Compound & Symmetry & System & lab value & Functional & Remark & Result \\
\hline
Be1 S4 Zn3 & #156 & - & - & HSE06@PBE & - & calculated energy gap 3.91 eV \\
Co2 Pd1 & #164 & - & - & PBEsol & - & lowest zone-center optical phonon frequency (negative if imaginary) 98.96 1/cm \\
PbSn4Te5 & I4/mmm & - & - & PBEsol & - & a-axis lattice constant 4.465 Å; unit cell dimension c 31.53 Å; ρ 6.972 g cm⁻³; average distance from each atom to its closest neighbor 3.133 Å \\
rutile tin dioxide & - & ε$_{biax}$ = +1.5% in the (110) plane & unstrained SnO2 (cassiterite, P42/mnm): density 6.9 g/cm³ (average for mineral); unstrained SnO2 (rutile type, P42/mnm): a = 4.72, c = 3.16 Å & r2SCAN & - & a-axis lattice constant 4.789 Å; unit cell dimension c 3.256 Å; ρ 6.705 g cm⁻³; average distance from each atom to its closest neighbor 2.074 Å; shortest Sn nearest-neighbour distance 2.057 Å; d$_{max}$ from Sn to its first coordination shell 2.099 Å \\
Ge6 Ni2 Ru1 & #164 & cell parameters taken from RuNi$_2$Si$_6$ & - & PBE & - & mean density of states in a window of roughly ±0.2 eV centred on E$_F$ 0.339 states/eV per atom \\
Ni5 Se8 & #12 & - & - & PET-OMat-S (machine-learned potential) & - & shear modulus (VRH average) 32.73 GPa; VRH Young's modulus 84.30 GPa \\
Ba2 O6 Ta1 Ti1 & #123 & ε$_{biax}$ = -0.5% in the (001) plane & - & PBEsol & - & a-axis lattice constant 4.013 Å; unit cell dimension c 8.100 Å; ρ 7.633 g cm⁻³; average distance from each atom to its closest neighbor 2.160 Å; shortest Ta nearest-neighbour distance 2.006 Å; d$_{max}$ from Ta to its first coordination shell 2.007 Å \\
InGa2N2Sb & I-4m2 & - & - & PET-OMat-S (machine-learned potential) & - & C$_{44}$ 20.67 GPa; ν$_{VRH}$ 0.401; polycrystalline longitudinal sound velocity 4.159 km s⁻¹; shear sound speed (polycrystalline) 1.692 km s⁻¹; Debye characteristic temperature from elastic data 215.8 K \\
Al1 Ga1 N1 Sb1 & #156 & - & - & rVV10 & - & calculated energy gap 0.00 eV \\
HfSnS4 & P3m1 & - & - & PBE+D3(BJ) & - & a-axis lattice constant 3.635 Å; unit cell dimension c 11.67 Å; ρ 5.289 g cm⁻³; average distance from each atom to its closest neighbor 2.560 Å; shortest Hf nearest-neighbour distance 2.547 Å; d$_{max}$ from Hf to its first coordination shell 2.548 Å \\
Hf1 O8 Ti3 & #65 & ε$_{biax}$ = +1.5% in the (100) plane & - & r2SCAN & - & atomic volume 11.2 Å³ per atom \\
Al5 As6 In1 & #25 & - & - & optB88-vdW & - & m$_e$* 0.22 m₀ \\
Mo1 N1 Ti1 & #74 & - & - & PET-OMat-S (machine-learned potential) & - & atomic volume 12.1 Å³ per atom \\
Cd4 Fe6 O12 Sb1 & #42 & - & - & PBE+U & - & ΔH$_f$ -1.39 eV atom⁻¹ \\
Al1 Ga1 In2 O6 & #146 & - & - & LDA & - & m$_e$* 0.23 m₀ \\
Mo1 O1 S1 & #129 & - & - & PBE+D3(BJ) & - & a-axis lattice constant 3.219 Å; unit cell dimension c 7.785 Å; ρ 5.928 g cm⁻³; average distance from each atom to its closest neighbor 2.247 Å \\
tantalum diselenide (TaSe$_2$) & - & freestanding sheet, +2% in-plane biaxial strain & - & PBEsol & - & mean density of states in a window of roughly ±0.2 eV centred on E$_F$ 0.803 states/eV per atom; total energy per atom referenced to zero strain 10.48 meV/atom; average in-plane stress (tensile positive) 2.586 N/m \\
As1 Ga2 In2 P3 & #160 & ε_[0001] = +1%, uniaxial & - & r2SCAN & - & atomic volume 23.7 Å³ per atom \\
thallium chloride (TlCl) & #225 & - & TlCl (Pm-3m): shear modulus 9.2 GPa, Young's modulus 24 GPa & PBEsol & - & shear modulus (VRH average) 7.58 GPa; VRH Young's modulus 20.55 GPa; C$_{11}$ 51.51 GPa; C$_{12}$ 9.75 GPa; C$_{44}$ 3.23 GPa \\
C1 Cr2 Mo2 N3 & #156 & - & - & PBEsol & doubtful & mean density of states in a window of roughly ±0.2 eV centred on E$_F$ 0.479 states/eV per atom \\
Cd3 Hg1 Te4 & #215 & ε$_{biax}$ = +2% in the (001) plane & - & LDA & - & ρ 6.472 g cm⁻³; average distance from each atom to its closest neighbor 2.795 Å; shortest Te nearest-neighbour distance 2.793 Å; d$_{max}$ from Te to its first coordination shell 2.807 Å; out-of-plane strain ε$_⊥$ for the (001) orientation -2.816 % \\
C2 Si1 Ti1 & #156 & ε$_{biax}$ = -1% in the (0001) plane & - & r2SCAN & without LO-TO splitting & ω$_{max}$(Γ) 850 1/cm \\
Al2TeO6 & P-421m & - & - & MACE-MPA-0+D3(BJ) (machine-learned potential) & - & atomic volume 10.1 Å³ per atom \\
Hf1 S5 Se1 Sn2 & #156 & - & - & r2SCAN+rVV10 & - & calculated energy gap 1.05 eV \\
alpha-SnO & P4/nmm & -2.25% biaxial strain in the (001) plane & - & rev-vdW-DF2 & - & mean density of states in a window of roughly ±0.2 eV centred on E$_F$ 0.056 states/eV per atom \\
Ag5 Cu1 Sn2 & #25 & - & - & PBEsol & - & d$_{max}$ from Ag to its first coordination shell 3.009 Å \\
Cu2 Fe1 Se3 & #187 & - & - & r2SCAN & not the ground state & magnetization M 0.56 Bohr magnetons per atom \\
Al1 Ga1 Sb2 & #160 & +2% (0001) biaxial strain, out-of-plane dimension fixed & - & PBEsol & - & lowest zone-center optical phonon frequency (negative if imaginary) 44.88 1/cm \\
rhombohedral antimony & - & at p = 1 GPa & Sb (R-3m) at ambient pressure: highest zone-centre phonon 155.8 cm⁻¹ (single crystal, 7 K, femtosecond pump-probe reflectivity) & SevenNet-l3i5 (machine-learned potential) & without LO-TO splitting & ω$_{max}$(Γ) 146 1/cm \\
IrRhPt6 & P-6m2 & -1.2% biaxial strain in the (0001) plane & - & rev-vdW-DF2 & - & mean density of states in a window of roughly ±0.2 eV centred on E$_F$ 1.737 states/eV per atom \\
hcp titanium & - & - & - & r2SCAN & without LO-TO splitting & ω$_{max}$(Γ) 170 1/cm \\
Ge1 Sn1 Te4 & #36 & - & - & PBE & - & calculated energy gap 0.00 eV \\